Simulation summary

Crystal; Symmetry; Case; Method; Result; experiment
CsSbCl6; R-3, #148; (0001) in-plane biaxial strain of -1.2%; GGA-PBEsol; average volume per atom 30 Å³/atom; -
2H-AlAgO2; -; +3.38% shear deformation between [11-20] and [0001]; mBJ; calculated band gap Eg 2.3 eV; unstrained AlAgO2 (Pna21): band gap 2.95 eV (powder)
TiSiO4; Cmmm, #65; external pressure of 15 GPa; PBE0; calculated band gap Eg 3.5 eV; -
NbMo7; P4/mmm; -; HSE; compression modulus 275 GPa; -
ZnCd4MgS6; P3m1, #156; -; TASK; electron band mass 0.25 m0; -
Mg2NiAg; P4/mmm; -; GGA-PBEsol; resistivity ρ at 300 K 5 micro-ohm cm; -
Ta5Re; P4/mmm; -; HSE; compression modulus 233 GPa; -
NaLi3Be2S4; Cm; -; GGA-PBEsol; average volume per atom 15 Å³/atom; -